First-principles data

monoclinic KSi2P3 in C2/c, #15 / vdW-DF-cx / volume 22.4 Å³ per atom [measured: volume = 22.44 Å³/atom (296 K, diffraction)]
full-Heusler Cu2MnIn / revTPSS / lattice constant a 6.092 Å [measured: a = 6.206 Å (L21, 298 K)]
rock-salt AgBr in Fm-3m, #225 / DFT-PBE / lattice constant a 5.841 Å [measured: a = 5.755 Å (rock salt, 298 K)]
rock-salt CaO in Fm-3m / PBE0 / lattice constant a 4.798 Å [measured: a = 4.81 Å (powder, X-ray diffraction)]
KSb in P21/c / rVV10 / computed band gap 0.62 eV [measured: band gap = 0.9 eV]
MnWO4 in P2/c, on the r2SCAN+U structure / PBEsol with its own U and V / spin moment of Mn 4.21 μB [measured: ordered moment = 4.42 μB (for Mn)]
CsCl-type LuPd / PBE0 / net moment 0.00 μB per atom
orthorhombic Ba2InSbSe5 in Cmc2_1, #36 / r2SCAN0 / lattice constant a 4.295 Å / lattice constant b 19.170 Å / lattice constant c 13.259 Å [measured: a = 4.305, b = 18.968, c = 13.034 Å (153 K, diffraction, on the paper's own axes)]